When selenium substituting for carbon (site 2 of 5) in Zr₂Ta₂MoC₅ in Imm2 (1 in 15) is calculated with r²SCAN+SOC (remark: doubtful: it includes the strain energy of another functional's geometry), the substitution energy is 1.05 eV. We ran r²SCAN+D3(BJ)-ATM on a (100)-oriented surface of cesium tetrafluoroantimonate(III) in C2 (7.5 Å film) and found that its ionization potential is 6.99 eV. We ran DFT-PBEsol on tellurium substituting for iodine (site 1 of 2) in KScTl₂I₆ in R3 (1 in 18) and found that its substitution energy is 2.03 eV. When a neutral silver vacancy in silver astatide in F-43m (32-atom cell, At-rich) is calculated with DFT-PBEsol, the defect formation energy is -0.24 eV. When a (110) surface slab of GdPtSi (about 7 Å thick, with Pd for the outermost Pt) is calculated with DFT-r2SCAN, the work function is 3.78 eV. We ran DFT-r2SCAN on Mg substituting for Cd in chalcopyrite CdSnAs2 in I-42d (1 in 8) and found that its lattice constant a is 6.143 Å, its lattice constant c is 11.99 Å, its mean distance from the doped site to its 4 nearest neighbours is 2.624 Å and its change in volume per atom is -0.415 %. When a neutral boron vacancy in BaAg₂BSe₄ in I-42m (32-atom cell, from the pure elements) is calculated with PET-OMAD-S (machine-learned potential), the defect formation energy is 1.84 eV. When lithium on a lattice site in rhombohedral graphite (carbon) (1 in 50) is calculated with HSE12s, the theoretical widest gap near the Fermi level is 0.484 eV, the theoretical gap between filled and empty levels is 0.484 eV, the net spin moment of the cell is 3 μB and the largest spin moment on one atom is 0.390 μB. When undoped C (diamond, Fd-3m) is measured, the band gap is 5.47 eV. We ran DFT-r2SCAN on a neutral hafnium vacancy in Ba₃Hf₂MnO₉ in P-3m1 (30-atom cell) (remark: doubtful: the moment doesn't fit the electron count, so bands are partly filled on this k-mesh) and found that its net spin moment of the cell is 5.4 μB and its largest spin moment on one atom is 2.739 μB. When a neutral platinum vacancy (site 1 of 4) in Nb₂Pt₉Au in P4/mmm (24-atom cell, from the pure elements) is calculated with DFT-r2SCAN, the defect formation energy is 1.11 eV. We ran DFT-PBEsol on Sc₃InAl₂N₆ in Pm and found that its lattice constant a is 4.444 Å, its lattice constant b is 4.420 Å and its lattice constant c is 6.837 Å. We ran HISS on Hf2NbTe6 in C2/m and found that its density of states within about 0.2 eV of the Fermi level is 0.370 states/eV per atom. When Zr₆MnZn₅ in Immm is calculated with DFT-PBEsol, the theoretical band gap is 0.00 eV. When Zr₂N₂O in C2/m is calculated with PET-OMAD-S (machine-learned potential), the volume is 13.6 Å³ per atom. When Mg₂Rh₂Zn in P4/mbm is calculated with r²SCAN+D3(BJ)-ATM, the volume is 15.9 Å³ per atom. We ran DFT-HSE06 on Ta4NiPt in I422 and found that its bulk modulus is 245 GPa. We ran DFT-r2SCAN on a neutral Te vacancy in CsLaTe2 in R-3m (28-atom cell) and found that its mean outward shift of the defect site's first shell of neighbours is 0.146 Å and its largest shift of a host atom is 0.146 Å. When platinum substituting for zinc in monoclinic zinc tungstate (1 in 4) is calculated with DFT-HSE06 (remark: doubtful: it includes the strain energy of another functional's geometry), the substitution energy is 4.63 eV. We ran DFT-r2SCAN on ScW₂Al₄ in I4/mmm and found that its density of states within about 0.4 eV of the Fermi level is 0.431 states/eV per atom. We ran PET-MAD-S 1.6 (machine-learned potential) on Y5PdTe4 in I4/m and found that its shear modulus (Hill average) is 24.94 GPa, its Young's modulus (Hill average) is 63.36 GPa, its elastic constant C11 is 79.85 GPa, its elastic constant C12 is 25.76 GPa, its elastic constant C13 is 19.55 GPa and its elastic constant C33 is 130.6 GPa. When zirconium monosulfide(100) in P4/nmm (5.4 Å film) is calculated with DFT (LDA) (remark: doubtful: the cell's symmetry or starting geometry may have kept it from a lower structure), the work function is 3.44 eV. When HfPdIn₂ in P4/mmm is calculated with DFT-r2SCAN, the lattice constant a is 3.176 Å and the lattice constant c is 7.682 Å. When La₄Pt₆ZnHgSn₈ in I-42m is calculated with PET-MAD-S 1.6 (machine-learned potential), the volume is 23.1 Å³ per atom. When Cd₃ZnS₃Te(11-20) in R3m (8.3 Å film) is calculated with DFT-HSE06, the theoretical smallest direct gap is 2.687 eV.